Simulation summary

- CaHfO2F2 (space group R3m): PET-OMAD-S (machine-learned potential) volume 12.0 Å³ per atom
- TiWTa2 (space group C2/m), C2/m order with 44% unlike pairs: PET-OMAD-S (machine-learned potential) volume 16.7 Å³ per atom
- tetragonal RuSrO3 (space group No. 140), ε_biax = +0.75% in the (001) plane: PET-OMat-S (machine-learned potential) volume 12.5 Å³ per atom; vs expt.: unstrained RuSrO3 (Pnma): volume 12.08 Å³/atom (diffraction)
- ordered Ga0.5Al0.5N (space group No. 156), ε_biax = +2.4% in the (0001) plane: DFT-PBE volume 11.6 Å³ per atom